Calculated properties

| Compound | Space group | Case | Method | Remark | Result | measured |
|---|---|---|---|---|---|---|
| tetragonal AgGaGeSe4 | I-4, #82 | neutral Ag vacancy, 56 atoms per supercell, pure elements as reference | PBEsol+D3(BJ) | doubtful: it includes the strain energy of another functional's geometry | E_form 1.25 eV | - |
| monoclinic Ta2VO6 | Cm, #8 | - | r2SCAN | - | maximum spin magnetic moment on a single atom 2.403 Bohr magnetons | - |
| Mg3RuO6 | R-3 | Os substituting for Ru (site 2 of 2), 1 in 4 | r2SCAN | doubtful | ΔE_sub -1.89 eV | - |
| HfPtSe2Te2 | - | neutral Pt on the Hf site in a sheet, 36 atoms per supercell, pure elements as reference | PET-MAD-S 1.6 (machine-learned potential) | - | E_form 2.34 eV | - |
| Ti5Ru4Zn | P4/mmm | neutral Ti vacancy (site 1 of 3), 40-atom cell, from the pure elements | SevenNet-0 (machine-learned potential) | - | E_form 3.05 eV | - |
| triclinic Fe3Al2Si3 | P-1, #2 | Al-site Ga (15-fold site), 1 in every 8 substituted | LDA | doubtful: it includes the strain energy of another functional's geometry | ΔE_sub 0.42 eV | - |
| KCaSbI6 | P312 | (11-20) surface, 15.7 Å film | r2SCAN | - | γ_surf 0.17 J/m2 | - |
| orthorhombic Nb5Ru6Pd | Immm, #71 | - | HSEsol | - | electronic density of states near the Fermi level (within about 0.4 eV) 0.475 states/eV per atom | - |
| tetragonal Pt4Pd4Bi | I4/mmm, #139 | (100) face, 4.2 Å slab | r2SCAN | - | mean distance to the closest neighbouring atom 2.706 Å; slab thickness between the outermost nuclei 2.731 Å; shortest interatomic distance d_min 2.595 Å | - |
| rhombohedral CaGe2P2 | R-3m, #166 | - | HISS | - | electronic density of states near the Fermi level (within about 0.4 eV) 0.069 states/eV per atom | - |
| tetragonal Sr2Au3Zn4Sn | P-4m2, #115 | Sr-site Ba, doped with 12.5% barium | PBEsol | - | electronic density of states near the Fermi level (within about 0.4 eV) 0.448 states/eV per atom | - |
| SiS | - | neutral Si vacancy in a sheet, 48-atom cell | HSE06 | - | calculated widest band gap in the vicinity of the Fermi level 1.143 eV; calculated electronic gap between occupied and empty levels 1.143 eV | - |
| MgGeAs2 | I-42d | Ta substituting for Ge, 1 in 8 | optB88-vdW | doubtful: it includes the strain energy of another functional's geometry | ΔE_sub 0.79 eV | - |
| monoclinic WTlOBr4 | C2/m, #12 | neutral Br vacancy (site 2 of 2), 28-atom host supercell | rVV10 | doubtful: the cell isn't fully relaxed | electronic density of states near the Fermi level (within about 0.4 eV) 0.611 states/eV per atom | - |
| NbNi8 | - | (100) slab, parent-cubic {110} orientation, thickness of about 11 Å, with replacement of the outermost nickel by copper | HSEsol | - | electronic density of states near the Fermi level (within about 0.2 eV) 0.315 states/eV per atom; spin polarization near the Fermi level -14.03 %; maximum spin magnetic moment on a single atom 0.637 Bohr magnetons | - |
| Mg9La16Y2 | Cm | far pair | WC | doubtful: it includes the strain energy of another functional's geometry | pair interaction energy (negative = attractive) -0.009 eV | - |
| orthorhombic Rb2VCl3F | Immm, #71 | - | MACE-MPA-0 (machine-learned potential) | not the ground state | V/N 26.6 Å³ per atom | - |
| tetragonal Sc2GaAlN4 | I-4, #82 | neutral interstitial N, 32-atom host supercell | GAM | - | total spin magnetic moment of the cell 1 Bohr magnetons; maximum spin magnetic moment on a single atom 0.259 Bohr magnetons | - |
| tetragonal LaAu4 | I4/mmm, #139 | (001) face, 7.2 Å slab | HISS | doubtful: it includes the strain energy of another functional's geometry | γ_surf 0.84 J/m2 | - |
| tetragonal Nb8In | I4/mmm, #139 | (110) face, 20.8 Å slab | optB88-vdW | - | work function φ 4.82 eV | - |
| orthorhombic RbKZnGe | Amm2, #38 | - | evGW0@r2SCAN | - | calculated E_gap 1.13 eV | - |
| La4CoBi2 | Cmmm | - | SevenNet-0 (machine-learned potential) | - | E_form -0.62 eV/atom | - |
| GeSi3 | I-42d | (110) surface, 3.9 Å film, hydrogen-capped | PBEsol | - | ionization potential (IP) 5.02 eV | - |
| triclinic Cu3Nb2O8 | P-1, #2 | Nb-site Mo, 1 in every 4 substituted | r2SCAN | not the ground state | calculated widest band gap in the vicinity of the Fermi level 0.439 eV; calculated electronic gap between occupied and empty levels 0.000 eV | Cu3Nb2O8 (P-1): band gap = 2.5 eV (film, 145 nm, 295 K, UV-vis absorption edge) |
| monoclinic Sr4MgZnSbAs3 | Cm, #8 | - | MACE-MPA-0+D3(BJ) (machine-learned potential) | - | modulus of rigidity (Hill average) 22.51 GPa; E_VRH 57.53 GPa; maximum phonon frequency at Γ (simulation cell) 269.0 cm^-1; mixing enthalpy with respect to Cm Sr4MgZnSb4 and Cm Sr4MgZnAs4 12.14 meV/atom; ν (Hill average) 0.278; isotropic aggregate VP 3.977 km s⁻¹ | - |
| Co3Al4 | R-3m | (10-11) surface, 6.8 Å film | r2SCAN | - | magnetic moment per atom 0.28 μ_B/atom | - |
| cubic IrRhZnSi | F-43m, #216 | (110) face, 8.4 Å slab | PBEsol | - | calculated E_gap 0.00 eV | - |
| Al4CO4 | Cmc21 | Ni substituting for Al (site 2 of 3), 1 in 24 | HSE06 | - | cell length a 5.754 Å; b-axis length 8.549 Å; unit-cell parameter c 9.112 Å; average nearest-neighbor distance at the 4-coordinate dopant site 1.905 Å; change in average atomic volume 0.495 % | - |
| Ni2SeS3 | - | neutral Se vacancy in a sheet, 36 atoms per supercell, pure elements as reference | r2SCAN | - | E_form 0.69 eV | - |
| hexagonal LuAuSi | P-6m2, #187 | (11-20) face, 8.5 Å slab | r2SCAN | - | mean distance to the closest neighbouring atom 2.611 Å; slab thickness between the outermost nuclei 6.498 Å; shortest interatomic distance d_min 2.463 Å | - |
| hexagonal Ca5Mg | P-62m, #189 | neutral Ca on the Mg site, Ca-rich case, periodic cell with 36 atoms | r2SCAN | - | E_form 0.19 eV | - |
| HfZrCSi | P4/mmm | (110) surface, 7.5 Å film | HSE06 | doubtful | work function φ 4.71 eV | - |